HSE06@PBE gives Bi2Ge2Te5 (Cm) (remark: doubtful: the k-points may have missed a band edge, or a crossing of bands) a calculated direct band gap of 0.522 eV.
PBEsol predicts that InTe (I4/mcm) ((001) biaxial strain, ε_∥ = +3%, ε_⊥ = 0) has a strain energy E_s of 9.083 meV atom⁻¹ and a mean in-plane stress σ_∥ (positive = tensile) of 1.468 GPa.
PET-OMat-S (machine-learned potential) predicts that Ga2AlNSb2 (Imm2) (remark: without LO-TO splitting) has a highest optical phonon frequency at Γ of 727 cm-1.
PBE gives AgTeTl (Pnma) a unit cell dimension a of 8.765 Å, a b-axis lattice constant of 4.935 Å, a cell length c of 8.057 Å, a calculated density of 8.382 g/cm^3, an average nearest-neighbor distance of 3.018 Å and a minimum distance from Ag to its nearest neighbors of 2.840 Å. Experiment gives AgTeTl (Pnma) a = 8.775, b = 4.867, c = 7.763 Å (diffraction, on the paper's own axes).
SevenNet-0 (machine-learned potential) predicts that a sheet of S2Ti has a frequency of the lowest Γ-point optical mode (negative values denote imaginary frequencies) of 128.1 cm-1.
MS2 gives C5Si3Ta3 (Cm) (+3% isotropic strain within the (001) plane) a calculated band gap of 0.0 eV.
PBEsol gives SrIn2P2 (P63/mmc) (+1.5% uniaxial strain along [0001]) a unit cell dimension a of 4.080 Å, a cell length c of 18.01 Å, a calculated density of 4.852 g/cm^3, an average nearest-neighbor distance of 2.709 Å, a minimum distance from Sr to its nearest neighbors of 3.060 Å and a longest Sr–X distance (X = first-shell neighbor) of 3.060 Å. In experiments on unstrained SrIn2P2 (hexagonal layered, P63/mmc), a = 4.095, c = 17.812 Å (single crystal, quoted from earlier crystal growth work).
PET-OMat-S (machine-learned potential) gives IrO5W (Amm2) a frequency of the lowest Γ-point optical mode (negative values denote imaginary frequencies) of 87.07 cm-1.
PBE+U predicts that Co2Al6B4O17 (Cm) has a unit cell dimension a of 14.99 Å, a b-axis lattice constant of 5.707 Å, a cell length c of 10.75 Å and a conventional-cell β of 134.2 °.
r2SCAN gives Co (Fm-3m) (+1% uniaxial strain along [111]) an electronic DOS in a window of about ±0.2 eV centered on the Fermi energy of 0.651 states/eV per atom, a mean Fermi velocity ⟨v_F⟩ of 5.518 10⁵ m/s, a spin polarization near E_F of -61.69 % and a maximum local spin moment of 2.019 μ_B. In experiments on Co (cubic close-packed (fcc), nanocrystalline, Fm-3m), the ordered moment is 1.8 μB (film, 21.6 nm, for Co, 300 K, SQUID magnetometry).
MACE-MPA-0 (machine-learned potential) gives GaInSc2Se6 (P-6m2) (remark: without LO-TO splitting) a highest optical phonon frequency at Γ of 252 cm-1.
SevenNet-l3i5 (machine-learned potential) gives KLaO3Pd (C2/m) a volume per atom of 17 A^3/atom. Experimentally, KLaO3Pd (C2/m) has a volume of 15.97 Å³/atom (294 K, diffraction).
PBEsol gives a sheet of GaSb (same cell size and shape as AlSb) an average nearest-neighbor distance of 2.776 Å, a separation of the outermost nuclei along the surface normal of 6.138 Å and an average distance from the Ga site to its 6 nearest neighbors of 2.776 Å.
MACE-MPA-0 (machine-learned potential) predicts that Al2LaO6Ti (P4/nbm) has a volume per atom of 10 A^3/atom.
PBEsol predicts that CuPt-type In0.5Al0.5P (P = 2 GPa) has a frequency of the lowest Γ-point optical mode (negative values denote imaginary frequencies) of 71.57 cm-1.
PET-OMat-S (machine-learned potential) gives AlAsLaZn2 (P4/nmm) a heat of formation of -0.5 eV per atom.
r²SCAN+D3(BJ) predicts that orthorhombic P2Si (Pbam) has a longest P–X distance (X = first-shell neighbor) of 2.328 Å.
PET-MAD-S 1.6 (machine-learned potential) predicts that ordered In0.8Ga0.2Bi (R3m) (remark: without LO-TO splitting) has a highest optical phonon frequency at Γ of 172 cm-1.
WC predicts that Cd2Mn3O8 (C2/m) (same cell size and shape as Zn2Mn3O8) has a net magnetization of 0.7 Bohr magnetons per atom.
SevenNet-0 (machine-learned potential) predicts that Li2AgF3 (P-3m1) has a volume per atom of 11 A^3/atom.
PBEsol gives O6Pb2SnZr (Amm2) (+1% isotropic strain within the (001) plane) a volume per atom of 14 A^3/atom.
PET-MAD-S 1.6 (machine-learned potential) predicts that BrCs2F (P4/mmm) has a frequency of the lowest Γ-point optical mode (negative values denote imaginary frequencies) of -72.05 cm-1.
PET-OMAD-S (machine-learned potential) gives Ge2SSe (R-3m) (at 2 GPa) a volume per atom of 20 A^3/atom.
HSE06 gives a sheet of ordered Cd0.5Zn0.5Cl2 a calculated direct band gap of 5.500 eV.